Computed values

As2O3 (arsenious oxide) (Cc, #9)
functional: r2SCAN
volume per atom: 17 Å3/atom
experiment: As2O3 (P21/c): volume = 15.30 Å³/atom (diffraction)

KPt4Ga3 (P4/mmm, #123)
functional: r2SCAN+rVV10
volume per atom: 18 Å3/atom

UCo3B2 (P6/mmm, #191)
functional: r2SCAN
volume per atom: 11 Å3/atom
experiment: volume = 10.89 Å³/atom (diffraction)

Ti5Pt2C4 (R-3m, #166)
functional: r2SCAN
volume per atom: 12 Å3/atom

CsHf2Zr2N5 (P-3m1, #164)
functional: r2SCAN+rVV10
volume per atom: 14 Å3/atom

Ba3TiIr2O9 (P63/mmc)
functional: r2SCAN
volume per atom: 13 Å3/atom

Ca4NiAu7 (Pm, #6)
functional: r2SCAN
volume per atom: 22 Å3/atom

IrSiTe (Pbca, #61)
functional: r2SCAN
volume per atom: 19 Å3/atom